[r2SCAN] Ca2Au4Al5 [Fmmm]: Re ε_r at 633 nm wavelength = -7.1, imaginary part of the relative permittivity at 633 nm = 23
[r2SCAN] Cs3Re4O4(PO4)3 [P-43m]: C11 = 162 GPa, C12 = 17.4 GPa, C44 = 16.7 GPa
[r2SCAN] Pd3AuSb8 [R-3]: Re ε_r at 633 nm wavelength = 0.58, imaginary part of the relative permittivity at 633 nm = 37
[r2SCAN] monoclinic NaP4N7 [No. 15]: E_g (r2SCAN, no SOC) = 4.85 eV
[r2SCAN] orthorhombic La3CuN [No. 62]: interband ε_2 at 0.5 eV = 56, interband ε_2 at 0.75 eV = 40, interband ε_2 at 1 eV = 34, interband ε_2 at 1.25 eV = 27, interband ε_2 at 1.5 eV = 21, interband ε_2 at 2 eV = 14
[r2SCAN] Ca2Ru12P7 [P-6]: bare conduction-electron plasma energy E_p = 1.74 eV, lowest of the three principal unscreened plasma energies = 1.15 eV, energy of the lowest-lying plasmon = 21.61 eV, solar absorptance at zero transmittance = 45 %, luminous transmittance T_lum for a 10 nm thin film = 21 %, width of the photon-energy range with hyperbolic dispersion = 0.00 eV
[r2SCAN+rVV10] Ba3Ta2Se9 [P21/c]: calculated min. direct gap (incl. SOC) = 1.48 eV [experiment: band gap 1.6 eV (monoclinic Ba3TM2Se9 type, powder, 298 K, UV-vis diffuse reflectance)]
[r2SCAN] Y3MgAlS7 [P63]: Y-site V_zz = -5.59 ×10²¹ V/m², asymmetry parameter η of the Y EFG tensor = 0.03, Mg-site V_zz = -0.095 ×10²¹ V/m², asymmetry parameter η of the Mg EFG tensor = 0.00, abs(C_Q) for Mg = 0.458 MHz, maximum magnesium nuclear quadrupole resonance (NQR) frequency = 0.137 MHz
[r2SCAN] cubic CaPdAu4 [No. 216]: average partial charge on calcium by Bader partitioning = 1.48 e, average partial charge on palladium by Bader partitioning = -0.23 e, average partial charge on gold by Bader partitioning = -0.31 e
[r2SCAN+rVV10] monoclinic ZnSbN [No. 8]: C44 = 0.7 GPa, C55 = 3.2 GPa, C66 = 14.1 GPa, C15 = -0.8 GPa, C25 = 0.2 GPa, C35 = 2.1 GPa
[r2SCAN] tetragonal TiNi5Ge [No. 123]: interband ε_2 at 3 eV = 16, interband ε_2 at 5 eV = 8.3
[r2SCAN] full-Heusler YPd2Sn: 4d-projected electron count per Y site in the occupied bands = 2.0, Y 4d-band center vs. E_F (occupied states) = -2.88 eV, 4d-projected electron count per Pd site in the occupied bands = 9.3, Pd 4d-band center vs. E_F (occupied states) = -3.22 eV, 5s-projected electron count per Sn site in the occupied bands = 1.3, Sn 5s-band center vs. E_F (occupied states) = -7.90 eV
[r2SCAN] orthorhombic Sr2Al3Si4 [No. 64]: enthalpy of formation = -0.21 eV per atom
[r2SCAN+rVV10] triclinic C14H18N4O4S2 [No. 2]: Pugh's ratio B/G = 2.52, P-wave velocity V_P = 3.74 km s⁻¹, S-wave velocity V_S = 1.90 km s⁻¹, average sound velocity = 2.13 km s⁻¹, Debye temperature (Θ_D) = 295 K, glass limit of κ_lat = 0.90 W m-1 K-1
[r2SCAN] monoclinic Ca3PbTi4O12 [No. 6]: calculated direct band gap = 2.20 eV, calculated E_g^SOC = 2.15 eV
[HSE06] monoclinic Cd2Si2As3P [No. 5]: calculated energy band gap = 1.73 eV
[r2SCAN] rhombohedral In3SnO6 [No. 148]: wavelength of the dip in reflectivity = 590 nm, reflectance at the dip = 0.0 %
[r2SCAN+U] rhombohedral CeIn2GaI6 [No. 146]: average atomic basin volume of cerium from Bader analysis = 22.7 Å^3, average atomic basin volume of indium from Bader analysis = 34.6 Å^3, average atomic basin volume of gallium from Bader analysis = 25.4 Å^3, average atomic basin volume of iodine from Bader analysis = 53.7 Å^3
[r2SCAN] orthorhombic ScFeSi2 [No. 64]: 3d-projected electron count per Sc site in the occupied bands = 2.1, Sc 3d-band center vs. E_F (occupied states) = -2.40 eV, 3d-projected electron count per Fe site in the occupied bands = 7.0, Fe 3d-band center vs. E_F (occupied states) = -2.36 eV, 3p-projected electron count per Si site in the occupied bands = 2.9, Si 3p-band center vs. E_F (occupied states) = -3.85 eV
[r2SCAN] monoclinic C13SbN2H11Br2 [No. 8]: E_g (r2SCAN, no SOC) = 2.19 eV
[HSE06] cubic Fr2BiCuCl6 [No. 225]: calculated energy band gap = 2.10 eV
[r2SCAN shifted to the HSE06 gap] orthorhombic CaGdCuS3 [No. 63]: calculated absorption onset energy minus bandgap = 0.62 eV, direct absorption onset at α = 10 μm⁻¹ = 3.49 eV, direct optical absorption coefficient α at λ = 589 nm = 0.00 per μm, theoretical maximum power conversion efficiency of a 0.5 μm thick solar cell from direct absorption = 7.4 %
[r2SCAN+U] monoclinic SnWF6 [No. 15]: Curie-Weiss temperature θ_CW = -0.57 K
[r2SCAN+U] tetragonal Ag2MnF6 [No. 136]: Ag magnetic moment = -0.04 μ_B, Mn magnetic moment = 2.64 μ_B